Calculated properties

Calculations on Ta2Pd (space group I4/mcm) with EAM (force field) yield an average volume per atom of 18.0 Å3/atom.
Calculations on Rh3Ir (space group Pm-3m) (-1.5% uniaxial strain along [001]) with PET-OMat-S (machine-learned potential) yield an average volume per atom of 14.1 Å3/atom.
With LDA, we obtain for CsNbCl6 (space group R-3) an average volume per atom of 25.7 Å3/atom.
With r2SCAN, we obtain for ordered Mg0.2Cd0.8Se0.4Te0.6 (space group R3m) an average volume per atom of 32.3 Å3/atom.
With SevenNet-0 (machine-learned potential), we obtain for Fe2Ga2Ge (space group C2/m) (remark: not the ground state) an average volume per atom of 14.2 Å3/atom.
Calculations on Cs2GaCl5 (space group I4mm) with PET-OMAD-S (machine-learned potential) yield an average volume per atom of 33.3 Å3/atom.
Calculations on InSe (space group C2/m) with rVV10 yield an average volume per atom of 30.9 Å3/atom.
With PBEsol, we obtain for MgPt3 (space group Fmmm) an average volume per atom of 15.1 Å3/atom. Experimentally, MgPt3 (P4/mmm) has a volume of 14.00 Å³/atom (diffraction).
With r2SCAN, we obtain for WMoGeSi3 (space group P4/mmm) an average volume per atom of 13.8 Å3/atom.
With LDA, we obtain for ordered NaBeSb0.5As0.5 (space group P-6m2) (m/n superlattice, m = 1, n = 1) an average volume per atom of 19.8 Å3/atom.
With r2SCAN, we obtain for YGaF6 (space group Fm-3m) an average volume per atom of 16.7 Å3/atom.
Calculations on wurtzite AlN (space group P63mc) with r²SCAN+rVV10 yield an average volume per atom of 10.4 Å3/atom. When AlN (P63mc) is measured, the volume is 10.43 Å³/atom (diffraction).
With r2SCAN, we obtain for YNi2GeAs (space group Fmm2) an average volume per atom of 15.8 Å3/atom.
Calculations on Ba2HfOS3 (space group Immm) with PBEsol yield an average volume per atom of 23.5 Å3/atom.
With SG4, we obtain for BaPdInSi2 (space group I4mm) an average volume per atom of 21.6 Å3/atom.
With r2SCAN, we obtain for TiAl2 (space group Cmmm) (-3% biaxial strain in the (100) plane) an average volume per atom of 15.1 Å3/atom. As measured, unstrained TiAl2 (Cmmm) has a volume of 16.09 Å³/atom (diffraction).
With LDA, we obtain for Li2PdIn (space group F-43m) an average volume per atom of 15.1 Å3/atom.
Calculations on ordered ScSi0.5Ge0.5Se3 (space group R3) ((0001)-plane biaxial strain: -4.5%) with r²SCAN+D3(BJ) yield an average volume per atom of 22.9 Å3/atom.
With HSE06, we obtain for Y4RuZn3 (space group P4/mmm) an average volume per atom of 22.2 Å3/atom.
With r2SCAN, we obtain for ordered AgGaS1.5Te0.5 (space group C2) ((010)-plane biaxial strain: -1.5%) an average volume per atom of 23.3 Å3/atom.
With WC, we obtain for ordered Mg0.75Zn0.25S (space group R-3m) an average volume per atom of 17.4 Å3/atom.
Calculations on Ba2Sr2ZnAu (space group P-4m2) with PBEsol yield an average volume per atom of 38.9 Å3/atom.
Calculations on Mn2FeC6As6 (space group P-31m) with HSE06 yield an average volume per atom of 21.6 Å3/atom.
Calculations on V3Zn6Al2Ga (space group C2/m) (under an applied pressure of 8 GPa) with PBEsol yield an average volume per atom of 12.8 Å3/atom.
With MACE-MPA-0 (machine-learned potential), we obtain for CaMgPH (space group R-3m) ((11-20)-plane biaxial strain: -1%) an average volume per atom of 18.3 Å3/atom.
With SOGGA, we obtain for W3Mo3Al2C4 (space group P-3m1) an average volume per atom of 12.2 Å3/atom.
With MACE-MPA-0+D3(BJ) (machine-learned potential), we obtain for HfSnS4 (space group P3m1) (+0.75% biaxial strain in the (0001) plane) an average volume per atom of 22.1 Å3/atom.
With MACE-MPA-0 (machine-learned potential), we obtain for CdZn3S2Se2 (space group Amm2) an average volume per atom of 23.4 Å3/atom.
With PBEsol, we obtain for AgMnAlTe3 (space group P1) an average volume per atom of 29.6 Å3/atom.
With PET-OMat-S (machine-learned potential), we obtain for NaTlS (space group P3m1) an average volume per atom of 29.0 Å3/atom.
Calculations on Cu2AlGaS4 (space group I-4) with HSE06 yield an average volume per atom of 18.8 Å3/atom.
With PBEsol, we obtain for KLaO2 (space group R3m) an average volume per atom of 18.5 Å3/atom. Measurements on KLaO2 (R-3m) find a volume of 18.49 Å³/atom (diffraction).